{"formula": "RbLiSO", "sg": "P3m1", "xc": "PBEsol+D3", "calculated band gap [eV]": 0.6}
{"formula": "GaIn2PAs2", "sg": "No. 156", "xc": "PBEsol", "lattice constant a [Å]": 4.156, "lattice constant c [Å]": 10.21, "density [g/cm³]": 5.223, "mean distance to the nearest neighbour [Å]": 2.506}
{"formula": "open-framework Si (Si24)", "sg": "No. 63", "xc": "PBEsol", "lattice constant a [Å]": 3.825, "lattice constant b [Å]": 10.70, "lattice constant c [Å]": 12.65, "density [g/cm³]": 2.163, "mean distance to the nearest neighbour [Å]": 2.339, "experiment": "a = 3.818, b = 10.692, c = 12.637 Å (powder X-ray diffraction, on the paper's own axes), density 2.163 g/cm³ (Si24)"}
{"formula": "ZrTe5", "case": "isolated sheet, biaxial strain ε_∥ = +0.8%", "xc": "TPSS", "work function [eV]": 4.5}
{"formula": "Hf2Br3Cl3", "sg": "No. 8", "case": "(001) biaxial strain, ε = -2%", "xc": "PBE+D3(BJ)", "longest distance from Cl to its first shell of neighbours [Å]": 2.541, "strain normal to the (001) plane [%]": 1.037}
{"formula": "ScSbSeTe2", "sg": "No. 8", "xc": "PET-MAD-S 1.6+D3(BJ) (machine-learned potential)", "shear modulus (Hill average) [GPa]": 25.09, "Young's modulus (Hill average) [GPa]": 61.31}
{"formula": "Mo2Nb3TaC3", "sg": "No. 156", "xc": "r2SCAN", "volume [Å³/atom]": 14}
{"formula": "SnCdSe2", "sg": "No. 99", "xc": "rev-vdW-DF2", "formation energy [eV/atom]": -0.2}
{"formula": "Sc2Bi2Se3Te3", "sg": "No. 8", "case": "at a pressure of 6 GPa", "xc": "PBE+D3(BJ)", "remark": "doubtful", "lattice constant a [Å]": 14.14, "shortest distance from Se to its first shell of neighbours [Å]": 2.703, "longest distance from Se to its first shell of neighbours [Å]": 3.191}
{"formula": "AuInO", "sg": "No. 123", "xc": "LDA", "density of states within about 0.2 eV of the Fermi level [states/eV per atom]": 0.357, "mean Fermi velocity [10⁵ m/s]": 6.225}
{"formula": "GeSi3", "sg": "No. 160", "case": "(0001) biaxial strain, ε = +2%", "xc": "LDA", "energy relative to the unstrained cell [meV/atom]": 10.51, "mean in-plane stress, positive in tension [GPa]": 4.062}
{"formula": "hcp Sc", "xc": "PBE", "resistivity times mean free path, ρλ (in the basal plane) [10⁻¹⁶ Ω m²]": 14.09, "resistivity times mean free path, ρλ (along c) [10⁻¹⁶ Ω m²]": 5.245}